Computed values

## Sr2MgAl7 (#115)
DFT (r2SCAN) results
V/N: 22.8 Å3/atom

## chalcopyrite-type zinc germanium diphosphide
DFT (r2SCAN) results
a-axis lattice thermal conductivity at 300 K (r2SCAN, phonon BTE): 41.56 W/mK
b-axis lattice thermal conductivity at 300 K from the Boltzmann transport equation with r2SCAN: 41.56 W/mK
c-axis lattice thermal conductivity at 300 K from the Boltzmann transport equation with r2SCAN: 41.69 W/mK
r2SCAN BTE mean free path Λ50 at 50% thermal conductivity accumulation at 300 K: 511.2 nm
isotropic average of the lattice thermal conductivity tensor at 300 K without isotopic disorder (phonon Boltzmann equation, r2SCAN meta-GGA): 45.23 W/mK
proportion of heat-carrying phonon scattering due to four-phonon interactions in an r2SCAN BTE calculation at 300 K: 8.5 %
observed: thermal conductivity 35 W/(m K) (single crystal, in the basal plane), thermal conductivity 36 W/(m K) (along c, 300 K)

## CsAs2Te4 (P1), (01-1) surface
r²SCAN+rVV10 results
γ_surf: 0.24 J m⁻²

## HoAsO4 (I41/amd), (100) surface
r²SCAN+rVV10 results
remark: 4f levels left out
E_vac − E_VBM: 7.84 eV